Q: What does GGA-PBEsol give for In3ScAl2N6 (space group P31m, no. 157) (fixed Ga3ScAl2N6 cell)?
A: The average distance from each atom to its closest neighbor is 1.887 Å and the mean distance between the indium site and the 4 closest atoms is 2.023 Å.

Experiment gives Ba2CoMoO6 (Fm-3m) at ambient pressure a = 8.086 Å (diffraction).
Q: What does GGA-PBE give for Ba2CoMoO6 (space group Fm-3m) (at 4.5 GPa)?
A: The cell parameter a is 8.039 Å, the density ρ is 6.718 g/cm^3 and the average distance from each atom to its closest neighbor is 2.134 Å.